Calculated properties

Q: What does r²SCAN give for a random alloy of Al0.75Sc0.25F3 (R-3c)?
A: The volume is 11.6 Å3/atom.

Task: estimate the r2SCAN+U result for a random substitutional alloy of Sr3VRuO7 (I4/mmm, no. 139).
Answer: volume 12.8 Å3/atom

Task: estimate the r²SCAN result for tuite (Ca3(PO4)2).
Answer: volume 11.4 Å3/atom
Measurements on it find a volume of 11.42 Å³/atom (diffraction).

Task: estimate the r²SCAN result for a random alloy of ScNb0.35Ta0.65O4 (P2/c).
Answer: volume 11.6 Å3/atom